First-principles data

DFT-r2SCAN run on RbNaZn2P2 in P-3m1 finished: average volume per atom = 22.8 Å³/atom
rev-vdW-DF2 run on 2H-tungsten disulfide, [112̄0] axis strained uniaxially by +2.25% (remark: without LO-TO splitting) finished: maximum zone-center phonon frequency (no LO-TO splitting) = 426 1/cm [lab value: unstrained WS2 (P63/mmc): highest zone-centre phonon 438.3 cm⁻¹ (powder, 300 K, infrared reflectance)]
PET-OMat-S (machine-learned potential) run on orthorhombic Co₃Al₂B₂ in Cmmm finished: lowest zone-centre optic mode frequency (negative when imaginary) = 121.6 1/cm
DFT-r2SCAN run on cubic zinc selenide in Fm3̄m finished: lattice constant a = 5.316 Å, mass density = 6.381 g/cm³, average nearest-neighbor distance = 2.658 Å, shortest Se–neighbor distance in the first coordination shell = 2.658 Å, longest Se–X distance (X = first-shell neighbor) = 2.658 Å [lab value: ZnSe (F-43m): density 5.27 g/cm³ (300 K)]